Simulation summary

We ran LAK on alpha-WSi2 and found that its unit cell dimension a is 3.224 Å and its c-axis length is 7.824 Å. In the lab, it shows a = 3.211 Å (tetragonal). When Mg3Cd in P63/mmc is calculated with vdW-DF-cx, the unit cell dimension a is 6.264 Å and the c-axis length is 5.063 Å. As measured, it has a = 6.273, c = 5.08 Å (hexagonal). When CoSb2O6 in P42/mnm, no. 136 is calculated with MS2, the unit cell dimension a is 4.677 Å and the c-axis length is 9.379 Å. Experiment gives CoSb2O6 (P42/mnm) a = 4.64, c = 9.25 Å (trirutile). When PdCrO2 delafossite is calculated with rVV10, the unit cell dimension a is 2.943 Å and the c-axis length is 18.470 Å. In the lab, it shows a = 2.923, c = 18.093 Å (delafossite, 300 K, hexagonal setting, synchrotron X-ray powder diffraction). We ran AM05 on ScCo2 in Fd-3m, no. 227 and found that its unit cell dimension a is 6.734 Å. Experiment gives it a = 6.928 Å (MgCu2 type). When hcp Ru in P63/mmc is calculated with r2SCAN0, the unit cell dimension a is 2.676 Å and the c-axis length is 4.210 Å. When Ru (P63/mmc) is measured, a = 2.704, c = 4.282 Å (hcp, 298 K). We ran DFT (r2SCAN) on Yb2Ni12P7 in P-6, no. 174 and found that its unit cell dimension a is 8.985 Å and its c-axis length is 3.629 Å. When it is measured, a = 9.051, c = 3.658 Å (diffraction). When BeAl6O10 in P21/c is calculated with B3LYP, the unit cell dimension a is 8.964 Å, the b lattice parameter is 13.891 Å, the c-axis length is 9.598 Å and the lattice parameter β is 90.02 degrees. We ran vdW-DF2 on SrB6 in Pm-3m, no. 221 and found that its unit cell dimension a is 4.218 Å. In experiments on it, a = 4.19 Å (cubic hexaboride). When InAlP2 in I-42d, no. 122 is calculated with DFT (r2SCAN), the unit cell dimension a is 5.686 Å and the c-axis length is 11.316 Å. When delta-NaAsSe2 is calculated with r2SCAN0, the unit cell dimension a is 5.853 Å, the b lattice parameter is 24.470 Å and the c-axis length is 11.956 Å. Measurements on it find a = 5.83, b = 24.27, c = 11.82 Å (diffraction, on the paper's own axes). We ran rVV10 on NaCl-type CeS and found that its unit cell dimension a is 5.769 Å. In experiments on it, a = 5.79 Å (cubic).